First-principles data

Compound & Space group & Functional & V_MLIP (MLIP-relaxed geometry, not DFT-relaxed) [Å3/atom] & Formation energy from a machine-learning potential on its own relaxed structure without DFT relaxation [eV atom⁻¹] & Machine-learned force field energy above the hull of competing phases (MLFF-optimised geometry, not optimised by DFT) [meV atom⁻¹] & measured \\
\hline
rubidium lithium oxide (RbLi5O3) & No. 174 & a learned potential, on a structure that the potential relaxed and DFT didn't & 10.75 & -1.778 & 150 & - \\
niobium molybdenum carbide (NbMo2C2) & No. 60 & a learned potential, on a structure that the potential relaxed and DFT didn't & 11.84 & -0.328 & 36 & - \\
sodium magnesium nitride (NaMgN) & No. 62 & a learned potential, on a structure that the potential relaxed and DFT didn't & 12.25 & -0.361 & 145 & - \\
titanium molybdenum carbide (TiMo2C2) & No. 62 & a learned potential, on a structure that the potential relaxed and DFT didn't & 11.42 & -0.449 & 26 & - \\
lanthanum cerium oxide (La2CeO5) & No. 11 & a learned potential, on a structure that the potential relaxed and DFT didn't & 15.59 & -3.767 & 8 & - \\
MgNiBi2 & Cmcm & a learned potential, on a structure that the potential relaxed and DFT didn't & 22.74 & 0.010 & 184 & - \\
B2O3 & No. 63 & a learned potential, on a structure that the potential relaxed and DFT didn't & 9.68 & -2.636 & 51 & B2O3 (P3121): volume 9.05 Å³/atom (diffraction); B2O3 (phase not stated): formation enthalpy -1272.8 kJ/mol, or -2.6383 eV/atom (298 K) \\
Mo-Mn-Co-Ga compound MoMnCo4Ga2 & No. 123 & a learned potential, on a structure that the potential relaxed and DFT didn't & 12.21 & -0.211 & 21 & - \\